Simulation summary

MnNiSeTe (P3m1), keeping the MnZnSeTe lattice
functional: DFT-PBE
remark: doubtful
D(E) averaged from about 0.2 eV below to about 0.2 eV above EF: 0.375 states/eV per atom
⟨vF⟩: 2.969 10⁵ m/s
spin polarization near the Fermi level: 61.34 %
highest spin magnetic moment among all atomic sites: 3.940 Bohr magnetons

MoS6Se2W3 (Cm), [001] axis strained by +1.6%, remaining dimensions unchanged
functional: GFN1-xTB (tight binding)
hole effective mass (harmonic mean over directions): 1.195 mₑ

CdS2TeZn2 (Imm2)
functional: DFT-PBE
remark: doubtful
static dielectric constant: 11.6

Co3Ni2Si10 (Immm), under biaxial strain of -3% in the (100) plane
functional: LAK
remark: doubtful: the k-mesh, or the interpolation on it, may be too coarse
D(E) averaged from about 0.4 eV below to about 0.4 eV above EF: 0.195 states/eV per atom

MoB2 (P63/mmc), +0.75% uniaxial strain along [1-100]
functional: PET-MAD-S 1.6 (machine-learned potential)
average volume per atom: 9.2 A^3/atom
experiment: unstrained MoB2 (P6/mmm): volume 8.27 Å³/atom (diffraction)

NiRu3 (P-6m2)
functional: DFT-PBE
elastic-constant Debye temperature TD: 497.0 K

Cu4HN (P-43m), under biaxial strain of -1.2% in the (001) plane
functional: DFT-PBEsol
average volume per atom: 10.6 A^3/atom

Cd2SeTe2Zn (P3m1)
functional: PET-OMat-S+D3(BJ) (machine-learned potential)
enthalpy of formation: -0.42 eV per atom

O6Pb2SnTi (Amm2)
functional: DFT-PBE
calculated minimum vertical band gap: 2.001 eV

Al2CuNi (P4/mmm)
functional: DFT (LDA)
bulk modulus B0: 165 GPa

CdS5SeZn5 (P3m1), under biaxial strain of -2% in the (11-20) plane
functional: PBE+D3
ΔE vs. the undeformed cell: 6.243 meV atom⁻¹
half-trace of the in-plane stress tensor (compression negative): -2.233 GPa

L12 AlFe3 (Pm-3m)
functional: DFT-PBE
D(E) averaged from about 0.2 eV below to about 0.2 eV above EF: 0.506 states/eV per atom
⟨vF⟩: 2.841 10⁵ m/s
spin polarization near the Fermi level: -36.94 %
highest spin magnetic moment among all atomic sites: 2.335 Bohr magnetons
experiment: AlFe3 (Fm-3m): ordered moment 1.5 μB (for Fe)

cubic GaMo4Se8, under biaxial strain of -1.2% in the (110) plane
functional: MACE-MPA-0 (machine-learned potential)
ΔE vs. the undeformed cell: 2.579 meV atom⁻¹
half-trace of the in-plane stress tensor (compression negative): -1.667 GPa

AlCo2Fe (Fm-3m)
functional: PBE+rVV10L
remark: doubtful
D(E) averaged from about 0.2 eV below to about 0.2 eV above EF: 0.255 states/eV per atom
spin polarization near the Fermi level: 69.45 %

Mn2Ni3Pt3 (P4mm)
functional: PET-OMat-S (machine-learned potential)
average volume per atom: 13.3 A^3/atom

AgB2C2Li (Imm2)
functional: DFT-PBEsol
remark: doubtful
D(E) averaged from about 0.4 eV below to about 0.4 eV above EF: 0.069 states/eV per atom